Computed values

β-CuPd
functional: GGA-PBE
unscreened plasma energy averaged over polarisation directions: 5.705 eV
direction-averaged resistivity scaling figure of merit (ρ0λ): 9.583 10⁻¹⁶ Ω m²
intraband plasma energy for polarisation parallel to the basal plane: 5.685 eV
free-carrier plasma energy in the c direction: 5.689 eV
in-plane ρ0 × λ (⊥ c): 9.656 10⁻¹⁶ Ω m²
ρλ along the c-axis: 9.632 10⁻¹⁶ Ω m²

Pb (#225)
functional: GGA-PBE
unscreened plasma energy averaged over polarisation directions: 8.850 eV
direction-averaged resistivity scaling figure of merit (ρ0λ): 8.684 10⁻¹⁶ Ω m²
expt.: plasma energy 7.36 eV (Drude fit by eye to infrared optical constants)

face-centered cubic Pt
functional: RPBE
unscreened plasma energy averaged over polarisation directions: 8.809 eV
direction-averaged resistivity scaling figure of merit (ρ0λ): 3.506 10⁻¹⁶ Ω m²
expt.: plasma energy 5.15 eV (Drude fit by eye to infrared optical constants)

face-centered cubic Pd
functional: GGA-PBE
unscreened plasma energy averaged over polarisation directions: 7.039 eV
direction-averaged resistivity scaling figure of merit (ρ0λ): 4.339 10⁻¹⁶ Ω m²
expt.: plasma energy 5.46 eV (Drude fit by eye to infrared optical constants)